DFT results

Q: What does r²SCAN give for Hf3Ge (P42/n)?
A: The compression modulus is 130 GPa.

Q: What does PBEsol+DMFT at 600 K with no U on the anions give for BaCo₂(AsO₄)₂ (P-3, no. 147)?
A: The photon energy at which an insulator's DMFT absorption coefficient reaches 5 μm⁻¹ is 4.0 eV, the α_DMFT(λ = 633 nm) is 0.0 per μm, the DMFT reflectance at 633 nm is 8 %, the paramagnetic band gap in the DMFT optical calculation is 2.7 eV and the α_sol (200 nm insulator film, DMFT) is 2 %.

Task: estimate the r2SCAN+rVV10 result for the holmium platinum antimonide HoPtSb (F-43m, no. 216).
Answer: volume 23.1 Å^3/atom

Q: What does r²SCAN give for the hafnium niobium boride HfNbB₂ (Amm2, no. 38)?
A: The volume is 12.1 Å^3/atom.

Q: What does r2SCAN+rVV10 give for the silver mercury aluminum telluride AgHg₂AlTe₄ (I-42m, no. 121)?
A: The modulus of rigidity is 15 GPa and the elastic modulus (E) is 40 GPa.

Task: estimate the HSE06 result for phoenicochroite (Pb₂CrO₅).
Answer: calculated band gap E_g 2.65 eV
Measurements on Pb2CrO5 (C2/m) find a band gap of 2.4 eV (film, spectral photoconductivity).

Q: What does r2SCAN+U give for the sodium cobalt fluoride Na₅Co₃F₁₂ (P-62m, no. 189)?
A: The MFP above which phonons contribute half of κ_L at room temperature from the Boltzmann transport equation with r²SCAN+U is 4.1 nm and the relative weight of four-phonon processes in the scattering of heat-conducting phonons at room temperature (r2SCAN+U Boltzmann transport) is 19.6 %.

Q: What does phonons alone in r2SCAN, at 300 K give for Hf5ZrN5 (C2/m)?
A: The electron mean free path λ at room temperature (r2SCAN) is 5.3 nm.